tetragonal HgGaSe2 (space group I4/mcm, tetragonal), P = 6 GPa by r2SCAN meta-GGA => volume 21.6 Å3/atom
orthorhombic Hf2SiGe (space group Pmc21, orthorhombic) by r2SCAN meta-GGA => volume 17.4 Å3/atom
orthorhombic Cu2ZnTiS2Se2 (space group Fmm2, orthorhombic) by PET-MAD-S 1.6 (machine-learned potential) => volume 20.3 Å3/atom
tetragonal Ta5WMo4 (space group P4/mmm, tetragonal) by r2SCAN+rVV10 => volume 16.5 Å3/atom
Ga2TeS (space group R3m), -1% uniaxial strain along [1-100] by PBEsol+D3(BJ) => volume 24.2 Å3/atom
hexagonal Ca5MgSe6 (space group P-62m, hexagonal) by PET-OMat-S (machine-learned potential) => volume 31.1 Å3/atom
ZnO (zinc oxide), -2.4% isotropic strain within the (10-10) plane by SCAN+rVV10 => volume 11.5 Å3/atom [expt.: unstrained ZnO (P63mc): volume 11.90 Å³/atom (293 K, diffraction)]
half-Heusler MnPtSn (space group F-43m) by MACE-MPA-0 (machine-learned potential) => volume 20.5 Å3/atom [expt.: volume 20.48 Å³/atom (diffraction)]
CrPt2In (space group P4/mmm) by DFT (PBEsol) => volume 15.8 Å3/atom
tetragonal CaCuAs (space group P4/nmm, tetragonal) by rMS-RPBEl => volume 19.9 Å3/atom
monoclinic Ga2SeS (space group Cm, monoclinic), ε_[100] = -1%, uniaxial by HSE06+D3 => volume 24.9 Å3/atom
rhombohedral VPd2Au (space group R-3m, rhombohedral) by r2SCAN meta-GGA => volume 15.2 Å3/atom